bismuth selenide (Bi3Se4) in R-3m, no. 166 by r²SCAN+rVV10 -> volume 29.1 Å^3/atom [experimental value: volume 29.67 Å³/atom (diffraction)]
Ga7CuAs6Te2 in P-4m2, no. 115 by r2SCAN -> volume 23.9 Å^3/atom
TaIr5Al4 in P4/mmm by r²SCAN+rVV10 -> volume 13.8 Å^3/atom
La3Mg7In4 intermetallic in C2/m, no. 12 by r²SCAN+rVV10 -> volume 26.1 Å^3/atom
copper mercury gallium telluride (CuHg2GaTe4) in Pmn21, no. 31 by r²SCAN+rVV10 -> volume 30.6 Å^3/atom
GaNbO4 in C2/m by r2SCAN -> volume 12.4 Å^3/atom [experimental value: GaNbO4 (C2): volume 12.59 Å³/atom (diffraction)]
SrCu2Ga2 intermetallic in I4/mmm, no. 139 by r2SCAN -> volume 19.0 Å^3/atom
Pd48BP15 in Cm by r2SCAN -> volume 14.5 Å^3/atom
SrZn2Sb2 in P-3m1 by r²SCAN+rVV10 -> volume 26.8 Å^3/atom [experimental value: volume 27.06 Å³/atom (diffraction)]
ZrRh2Cu intermetallic in Fm-3m, no. 225, without spin polarization by r²SCAN+rVV10 -> volume 14.9 Å^3/atom
SrSiTeO6 in P312, no. 149 by r2SCAN -> volume 12.8 Å^3/atom
copper manganite in I41/amd, no. 141 by r2SCAN -> volume 10.2 Å^3/atom [experimental value: CuMn2O4 (Fd-3m): volume 10.25 Å³/atom (diffraction)]
AlB2-type zirconium diboride in P6/mmm, no. 191 by PBEsol -> volume 10.1 Å^3/atom [experimental value: volume 10.18 Å³/atom (diffraction)]
rock-salt LaP in Fm-3m by r2SCAN -> volume 28.0 Å^3/atom [experimental value: volume 27.18 Å³/atom (diffraction)]
ThAsTe in P4/nmm, no. 129 by r2SCAN -> volume 27.7 Å^3/atom
BaMgPF in P4/nmm by r2SCAN -> volume 22.2 Å^3/atom
Ba2Co(PO4)2 in P21/c by r²SCAN+U -> volume 14.7 Å^3/atom [experimental value: volume 14.55 Å³/atom (diffraction)]
Li2CuW2O8 in P-1 by r²SCAN+U -> volume 10.7 Å^3/atom [experimental value: volume 10.64 Å³/atom (diffraction)]
BaLaCuTe3 in Pnma by r2SCAN -> volume 34.0 Å^3/atom [experimental value: volume 32.60 Å³/atom (diffraction)]
lithium oxalate in P21/c, no. 14 by r2SCAN -> volume 9.6 Å^3/atom
Cu8Sn3WSe4S8 in Cm by r2SCAN -> volume 20.7 Å^3/atom
KAg2NbSe4 in Ama2 by r²SCAN+rVV10 -> volume 29.1 Å^3/atom
hcp yttrium by r2SCAN -> volume 33.8 Å^3/atom [experimental value: volume 33.01 Å³/atom (diffraction)]
cesium zinc sulfide (Cs2Zn3S4) in Ibam, no. 72 by r²SCAN+rVV10 -> volume 25.1 Å^3/atom